BEEF-vdW gives alpha-Sr3P2O8 (space group R-3m) a rigidity modulus μ of the isotropic aggregate of 37.0 GPa, a Young's modulus of a randomly oriented polycrystal of 95.5 GPa, an isotropic Poisson's ratio of 0.290, a C11 of 130 GPa, a C12 of 56.3 GPa and a C13 of 38.9 GPa. When Ni2LuB2C (I4/mmm) is measured, the C11 is 293.9 GPa (77 K, ultrasonic phase method) and the C12 is 163.4 GPa (77 K, ultrasonic phase method). HSEsol predicts that tetragonal Ni2LuB2C (space group I4/mmm) has a rigidity modulus μ of the isotropic aggregate of 79.6 GPa, a Young's modulus of a randomly oriented polycrystal of 212 GPa, an isotropic Poisson's ratio of 0.333, a C11 of 305 GPa, a C12 of 171 GPa and a C13 of 164 GPa. LAK gives wurtzite CuH a rigidity modulus μ of the isotropic aggregate of 32.1 GPa, a Young's modulus of a randomly oriented polycrystal of 86.7 GPa, an isotropic Poisson's ratio of 0.352, a C11 of 130 GPa, a C12 of 72.9 GPa and a C13 of 79.4 GPa. Experimentally, CoPt3 (Pm-3m) has a C11 of 297 GPa (L12 ordered (Cu3Au type), single crystal, 300 K, inelastic neutron scattering). r2SCANh gives CoPt3 (space group Pm-3m) a rigidity modulus μ of the isotropic aggregate of 94.5 GPa, a Young's modulus of a randomly oriented polycrystal of 250 GPa, an isotropic Poisson's ratio of 0.326, a C11 of 329 GPa, a C12 of 195 GPa and a C13 of 195 GPa. In the lab, GaAs (F-43m) shows a shear modulus of 46.6 GPa, a Young's modulus of 116 GPa, a Poisson's ratio of 0.24, a C11 of 119 GPa (cubic, 298 K) and a C12 of 53.8 GPa (cubic, single crystal). HSE06 gives GaAs a rigidity modulus μ of the isotropic aggregate of 47.6 GPa, a Young's modulus of a randomly oriented polycrystal of 117 GPa, an isotropic Poisson's ratio of 0.230, a C11 of 117 GPa, a C12 of 50.0 GPa and a C13 of 50.0 GPa. Experiment gives HfC (Fm-3m) a shear modulus of 193 GPa (polycrystal, 298 K, C/Hf 0.967, adjusted to zero porosity), a Young's modulus of 410 GPa (reference value at or below room temperature), a Poisson's ratio of 0.166 (polycrystal, 95% dense, 298 K), a C11 of 500 GPa (B1 NaCl, 298 K) and a C12 of 114 GPa (B1 NaCl, 298 K). PBE0 gives B1 HfC a rigidity modulus μ of the isotropic aggregate of 205 GPa, a Young's modulus of a randomly oriented polycrystal of 482 GPa, an isotropic Poisson's ratio of 0.177, a C11 of 536 GPa, a C12 of 105 GPa and a C13 of 105 GPa. Experiment gives Tc (P63/mmc) a shear modulus of 122 GPa (hcp, polycrystal, 298 K), a Young's modulus of 318 GPa (hcp, polycrystal, 298 K) and a Poisson's ratio of 0.316 (hcp, polycrystal, 78 K). vdW-DF-cx predicts that hcp Tc (space group P63/mmc) has a rigidity modulus μ of the isotropic aggregate of 149 GPa, a Young's modulus of a randomly oriented polycrystal of 387 GPa, an isotropic Poisson's ratio of 0.300, a C11 of 526 GPa, a C12 of 246 GPa and a C13 of 194 GPa. When Be (P63/mmc) is measured, the shear modulus is 150 GPa (polycrystal), the Young's modulus is 303 GPa (hcp), the Poisson's ratio is 0.05 (isotropic), the C11 is 292.3 GPa (hcp, single crystal), the C12 is 26.7 GPa (hcp, single crystal) and the C13 is 14 GPa (hcp, single crystal). AM05 gives hexagonal Be (space group P6_3/mmc) a rigidity modulus μ of the isotropic aggregate of 160 GPa, a Young's modulus of a randomly oriented polycrystal of 335 GPa, an isotropic Poisson's ratio of 0.0492, a C11 of 315 GPa, a C12 of 29.6 GPa and a C13 of 8.3 GPa.